DFT results

Formula & Symmetry & System & Theory & Remark & Result & expt. \\
\hline
Fe3PtNi4 & R-3m & neutral Pt-on-Fe antisite, 32-atom cell & PBEsol & - & average DOS within approximately ±0.4 eV of the Fermi level 1.073 states/eV per atom; spin polarisation near the Fermi level -48.86 %; maximum site-projected spin moment 2.667 μ_B & - \\
Zr$_{6}$C$_{2}$N$_{3}$O & C2/m, monoclinic & - & BEEF-vdW & - & average DOS within approximately ±0.4 eV of the Fermi level 0.278 states/eV per atom & - \\
K$_{2}$Cd$_{2}$F$_{2}$BrCl$_{3}$ & Pm, monoclinic & - & PBEsol & - & average volume per atom 27 Å3/atom & - \\
kesterite CZTSe & - & Ag$_{\mathrm{Sn}}$ center, substituted fraction x = 1/4 & PBEsol & - & calculated energy of the lowest unoccupied state relative to the highest occupied state 0.000 eV & - \\
intermetallic RhCoNiAl$_{3}$ & P4mm, tetragonal & - & r2SCAN & - & average DOS within approximately ±0.4 eV of the Fermi level 0.310 states/eV per atom; spin polarisation near the Fermi level 19.65 %; maximum site-projected spin moment 0.780 μ_B & - \\
intermetallic Ti$_{2}$Ag & I4/mmm, tetragonal & Si$_{\mathrm{Ag}}$ center, substituted fraction x = 1/9 & PET-OMat-S (machine-learned potential) & - & substitution energy -0.7 eV & - \\
intermetallic LaScPd$_{2}$Ga$_{2}$ & P$\bar{3}$m1, trigonal & (10$\bar{1}$0) facet, film 11.5 angstroms in thickness & mBEEF & - & calculated energy gap 0.0 eV & - \\
Sc3CoAu2 & P4/mmm & Zn substituting for Au, 25% Zn & HSE06 & - & average DOS within approximately ±0.4 eV of the Fermi level 0.431 states/eV per atom; spin polarisation near the Fermi level 15.42 %; maximum site-projected spin moment 1.624 μ_B & - \\
lanthanum tin selenide LaSnSe & P4/nmm, tetragonal & neutral Va$_{\mathrm{La}}$ center, relative to the pure elements, supercell of 24 atoms & PBEsol & - & ΔE$_{f}$ 5.1 eV & - \\
vanadium nickel germanide VNi$_{6}$Ge$_{6}$ & P6/mmm, hexagonal & (10$\bar{1}$1) facet, film 3.8 angstroms in thickness & r2SCAN & - & electron work function 4.6 eV & - \\
ordered W$_{0.75}$Mo$_{0.25}$C & - & (100)-oriented film, approximately 7 Å in thickness, {11-20}-oriented in the parent hexagonal frame, chromium in place of the outermost molybdenum & HSE06 & doubtful & spin polarisation near the Fermi level -9.21 %; maximum site-projected spin moment 2.181 μ_B & - \\
CsMnBr$_{3}$ (cesium manganese bromide) & P6$_{3}$/mmc, hexagonal & - & MS1 & not the ground state & maximum site-projected spin moment 4.496 μ_B & ordered moment = 3.5 μB (CsNiCl3 type, for Mn, 4.5 K) \\
ordered HfSn$_{0.5}$Ge$_{0.5}$O$_{4}$ & Cmm2, orthorhombic & N$_{\mathrm{O}}$ center (site 4 of 4), substituted fraction x = 1/32 & PBEsol & - & net spin magnetization integrated over the cell 1 μ_B; maximum site-projected spin moment 0.676 μ_B & - \\
YPd2Si & P63/mmc & - & PBEsol & - & average DOS within approximately ±0.2 eV of the Fermi level 0.455 states/eV per atom & - \\
Mg4Zn2CoNiF16 & P-1 & - & SevenNet-0 (machine-learned potential) & - & bulk modulus K 85 GPa & - \\
chromium gallium nitride Cr$_{2}$GaN & R3m, rhombohedral & - & PBEsol & doubtful: differences from other cells or methods may come from unequal k-meshes, smearings or other settings & maximum site-projected spin moment 0.260 μ_B & Cr2GaN (P63/mmc): ordered moment = 1.56 μB (for Cr, 6 K, neutron powder diffraction) \\